Computed values

| crystal | symmetry | case | measured | method | remark | result |
|---|---|---|---|---|---|---|
| orthorhombic LiMgN (001) surface | - | 10.0-Å-thick slab | bulk LiMgN (alloy, Fm-3m): band gap 3.3 eV | GGA-PBE | - | calculated bandgap energy 0.48 eV |
| trigonal ordered CdS0.5Se0.5 | #156 | point defect As_Se, 11.1% As doping, -2.4% biaxial strain in the (0001) plane | - | GGA-PBE | - | lattice parameter a 4.188 Å; lattice parameter c 7.169 Å; ⟨d⟩ from the doped site to its 4 NNs 2.601 Å; ΔV/V (per-atom volumes) 0.263 % |
| trigonal Ti2VCN2 | #156 | - | - | SevenNet-l3i5 (machine-learned potential) | - | atomic volume 9.4 Å³/atom |
| orthorhombic B4P2AsSb | #25 | - | - | GGA-PBEsol | - | calculated bandgap energy 0.56 eV |
| Zn4PbGe3O8 | - | freestanding sheet | - | AM05 | doubtful | valence band maximum below the vacuum level 4.30 eV |
| monoclinic MnNiP2S6 | #5 | - | - | rev-vdW-DF2 | - | maximum atom-resolved spin moment 4.065 Bohr magnetons |
| W5Mo | Cmmm | (010) surface, 4.5 Å film | - | r²SCAN | - | vacuum work function 4.64 eV |
| rhombohedral MgGeN2 | #166 | point defect Sb_Mg, 1 out of 7 | - | r²SCAN | - | lattice parameter a 3.026 Å; lattice parameter c 15.12 Å; ⟨d⟩ from the doped site to its 6 NNs 2.294 Å; ΔV/V (per-atom volumes) 6.293 % |
| Pt2HgSe3 | P-3m1 | neutral Pt vacancy (6-fold site), 36-atom cell, from the pure elements | - | LDA | - | E_f 1.14 eV |
| orthorhombic ordered PtGe0.5Si0.5 | #51 | point defect Sn_Ge, 1 out of 8 | - | GGA-PBEsol | doubtful | density of states N(E) averaged over approximately E_F ± 0.4 eV 0.198 states/eV per atom |
| GaScO3 | R-3 | - | - | GGA-PBEsol | - | atomic volume 10.6 Å³/atom |
| tetragonal MoB | #141 | - | formation enthalpy -104 kJ/mol (at 298 K) | SevenNet-0 (machine-learned potential) | - | ΔE_f -0.60 eV atom⁻¹ |
| ZrTiSi2 | - | (100) film, about 7 Å thick (on the ordered crystal's own axes) | - | GGA-PBEsol | doubtful: the average over energy may be far from the value at the Fermi level itself, and can even change the other way | density of states N(E) averaged over approximately E_F ± 0.2 eV 0.594 states/eV per atom |
| Fe5Co3 | Im-3m | - | - | GGA-PBEsol | doubtful | density of states N(E) averaged over approximately E_F ± 0.4 eV 0.690 states/eV per atom |
| trigonal ordered W0.5Mo0.5Se2 | #164 | point defect Br_Se (site 2 of 4), 1 out of 24 | - | MACE-MPA-0+D3(BJ) (machine-learned potential) | - | substitution energy E_sub 0.56 eV |
| tetragonal Ti2CO2 | #119 | point defect N_C, 1 out of 5 | - | PET-OMat-S+D3(BJ) (machine-learned potential) | - | substitution energy E_sub -2.70 eV |